Calculated properties

SrCaZr2O6 (P4/mmm) (on the lattice of SrCaTi2O6) was studied in LDA, where its calculated band gap equals 3.39 eV.
Within HSE03, a 2D slab of SnMoTe4 is found to have a calculated band gap of 0.00 eV.
Within PBEsol, ordered SnS0.2Se0.2Te0.6 (I4mm, tetragonal) (remark: doubtful: the gap is so narrow that the bands may be crossed or inverted) is found to have a calculated band gap of 0.05 eV.
zinc-blende SiGe (F-43m) was studied in GW (G0W0 from PBE), where its calculated band gap equals 1.04 eV. When Si0.5Ge0.5 (alloy, amorphous) is measured, the optical gap is 1.45 eV (film, hydrogenated a-Si,Ge:H, about 50 at.% Ge, glow discharge, Tauc plot).
A 2D slab of germanium(II) selenide (GeSe) (-1.5% equibiaxial in-plane strain) was studied in RPBE (remark: doubtful: it relaxed to a cell whose proportions differ from the given one's by over 8%), where its calculated band gap equals 1.48 eV.
Within PBEsol, In2GaP2As (P3m1, trigonal) (with the lattice vectors of In2GaP2Sb) is found to have a calculated band gap of 0.00 eV.
NbW6 (Fmmm, orthorhombic) (-3% [100] uniaxial strain) was studied in RPBE, where its calculated band gap equals 0.00 eV.
Within AM05, lead metaantimonate (PbSb2O6) (P-31m, trigonal) is found to have a calculated band gap of 1.98 eV. As measured, it has an optical gap of 3.54 eV (taking the edge as indirect, at an unstated temperature, by diffuse reflectance, on a powder).
Within LDA (VWN), Ca3ZnO4 (R-3m, rhombohedral) is found to have a calculated band gap of 3.12 eV.
MgH2MoO5 (P-1, triclinic) (+2% [001] uniaxial strain) was studied in PBE0@PBE, where its calculated band gap equals 6.57 eV.
Within HSE06@PBE, In2GaPAs2 (P-4m2, tetragonal) is found to have a calculated band gap of 0.77 eV.
Within PBEsol, 2H-copper indium oxide (P6_3/mmc, hexagonal) (+1% [0001] uniaxial strain) is found to have a calculated band gap of 0.28 eV.
Ba2CuO2Te (P4/mmm, tetragonal) (+1% [001] uniaxial strain) was studied in PBEsol, where its calculated band gap equals 0.00 eV.
CsAuCuCl3 (Ama2, orthorhombic) was studied in HSE06+D3(BJ)-ATM, where its calculated band gap equals 2.40 eV.
A 2D slab of moly disulfide (MoS2) was studied in SCAN, where its calculated band gap equals 1.75 eV.
Within PBE0@PBE, Zr3Ge3N8 (R3, rhombohedral) is found to have a calculated band gap of 2.92 eV.
Within PBE0, tricalcium diphosphide (Ca3P2) (P-3m1, trigonal) (-1% [11-20] uniaxial strain) is found to have a calculated band gap of 2.43 eV.
Within PBE0@PBE, ordered Mg0.5Cd0.5In0.5Ga1.5O4 (R3m, rhombohedral) is found to have a calculated band gap of 4.25 eV.
rock salt stannous telluride was studied in B3PW91, where its calculated band gap equals 0.31 eV. Measurements on it find a band gap of 0.18 eV (NaCl type, 300 K).
Within HSEsol, dilithium oxide (Li2O) (Pn-3m, cubic) is found to have a calculated band gap of 4.11 eV. Experiment gives Li2O (Fm-3m) a band gap of 8.0 eV.
Ga5PSb4 (P4/mmm) was studied in r2SCAN+D4, where its calculated band gap equals 0.00 eV.
CaCd2ZnO4 (Pm, monoclinic) ([010]–[001] shear strain: +1.2%) was studied in HSE06@PBE, where its calculated band gap equals 2.01 eV.
Within GW (G0W0 from PBE), tetragonal PbTiO3 (P4mm) (-2% biaxial strain in the (110) plane) is found to have a calculated band gap of 3.41 eV.
GaAlN2 (P-6m2) was studied in GW (G0W0 from PBE), where its calculated band gap equals 2.96 eV.
Within r2SCANh, ordered InSb0.25As0.75 (P-43m, cubic) (remark: doubtful: the run may have ended in a false, metastable or unconverged electronic or spin state) is found to have a calculated band gap of 0.21 eV.
Pb2SnTiO6 (R3m, rhombohedral) was studied in HSE06, where its calculated band gap equals 3.94 eV.
Sr2ZrPbO6 (P4mm) was studied in HSE03, where its calculated band gap equals 1.62 eV.
ordered In0.5Ga0.5P (P3m1, trigonal) (+1% [11-20] uniaxial strain) was studied in HSE06@PBE, where its calculated band gap equals 1.37 eV. As measured, unstrained In0.5Ga0.5P (phase not stated) has a band gap of 1.8 eV.
Within HSE06@PBE, rhombohedral tetraaluminium tricarbide ((0001) plane strained biaxially by +0.8%) is found to have a calculated band gap of 2.28 eV. As measured, unstrained Al4C3 (R-3m) has a band gap of 2.3 eV (single crystal, optical absorption).
A 2D slab of W2MoTe2SSe3 was studied in HSE06@PBE, where its calculated band gap equals 1.88 eV.
Sr2TiSnO6 (P4/mmm, tetragonal) was studied in B3LYP, where its calculated band gap equals 4.74 eV.
ordered NbS1.25Se0.75 (P3m1, trigonal) ((0001) biaxial strain, ε_∥ = +3%, ε_⊥ = 0) was studied in GFN1-xTB (tight binding), where its calculated band gap equals 0.00 eV.